orthorhombic CrIn2Se2S2 [Imma, #74] / HSE06 / calculated bandgap: 0.0 eV
tetragonal BaMgBi2 [P4/nmm, #129] / PBE0 / calculated bandgap: 0.7 eV
Sr3PdCu, (010)-cut slab, around 8 Å in thickness, indices relative to the ordered structure's axes, outermost Sr exchanged for Ca / HSE06 / calculated bandgap: 0.0 eV
trigonal Nb5Mo4(0001) slab [P-3m1, #164], 8.3 Å thin film / HSE12 / calculated bandgap: 0.0 eV
monoclinic Zr2Pt3Se10 [C2/m, #12], 2D slab, 1 ML / r²SCAN+rVV10 / calculated bandgap: 1.0 eV
triclinic TiMo2W3PtAl [P1, #1] / r2SCAN / calculated bandgap: 0.0 eV
cubic Zn2Si [Fm-3m, #225] / HSE06 / calculated bandgap: 0.0 eV
Be2Re, (10-10)-cut slab, ~11 Å thick, outermost Be replaced by Ga / r2SCAN / calculated bandgap: 0.0 eV
monoclinic Ni2Ge3O8(110) slab [C2/m, #12], 14.6 Å thin film / r²SCAN+rVV10 / calculated bandgap: 1.8 eV
trigonal Ba2MgF6(10-10) slab [P-3m1, #164], 5.0 Å thin film / HSE06 / calculated bandgap: 6.3 eV
NbPt3, (100)-cut slab, ~9 Å thick, outermost Pt replaced by Pd / WC / calculated bandgap: 0.0 eV
monoclinic Na4MgGe2Se6 [C2, #5] / HSE06 / calculated bandgap: 2.9 eV; vs expt.: band gap 2.53 eV (UV-vis-NIR diffuse reflectance)
monoclinic Sb6S4Te5 [C2/m, #12], 2D slab, 2 ML / HSE06+D3 / calculated bandgap: 0.9 eV
tetragonal Ag4Cu [I4/m, #87] / HSE06 / calculated bandgap: 0.0 eV
cubic CrIrGa2(110) slab [Fm-3m, #225], 6.4 Å thin film / PBEsol / calculated bandgap: 0.0 eV
InAl4P4As [Imm2], (100) surface, 7.9 Å film / HSEsol+SOC / calculated bandgap: 1.8 eV
Ba3As2Sb [P-62m] / r²SCANh / calculated bandgap: 0.9 eV
Pb3SnS2Se2 [P4/mmm], (110) surface, 6.0 Å film / PBEsol / calculated bandgap: 1.3 eV
monoclinic Hf4ZrS4Se6 [Cm, #8] / HSE06+D3(BJ) / calculated bandgap: 1.3 eV
SrO2, (100)-cut slab, ~10 Å thick, outermost O replaced by S / r2SCAN / calculated bandgap: 2.2 eV
hexagonal NiGe(10-10) slab [P6/mmm, #191], 14.3 Å thin film / WC / calculated bandgap: 0.0 eV
monoclinic Cu2C2N2SeS [Cm, #8] / PBEsol / calculated bandgap: 1.9 eV
orthorhombic Ba4ZnO(100) slab [Cmcm, #63], 10.2 Å thin film / PBEsol / calculated bandgap: 0.0 eV
orthorhombic AuCu4(010) slab [Immm, #71], 7.1 Å thin film / HSE06 / calculated bandgap: 0.0 eV
monoclinic Ca3ScNBiSb [C2/c, #15] / optB88-vdW / calculated bandgap: 0.0 eV
tetragonal Pt2Ni3(110) slab [I4/mmm, #139], 5.7 Å thin film / HSEsol / calculated bandgap: 0.0 eV
tetragonal Zr2RuOsFe2Sn2 [P-42m, #111] / HSE06 / calculated bandgap: 1.2 eV
monoclinic AuGaS2(010) slab [Cc, #9], 4.2 Å thin film / GW (G0W0 from r²SCAN) / calculated bandgap: 3.8 eV
trigonal CoAuAgSn2 [P3m1, #156] / HSE03 / calculated bandgap: 0.0 eV
Sr2TeS [P4/mmm] / GW (G0W0 from PBE) / calculated bandgap: 3.0 eV
Ca3Zn [Pnma], (010) surface, 5.0 Å film / r²SCAN+rVV10 / calculated bandgap: 0.0 eV
monoclinic YAu6Al(010) slab [C2/m, #12], 4.3 Å thin film / r2SCAN / calculated bandgap: 0.0 eV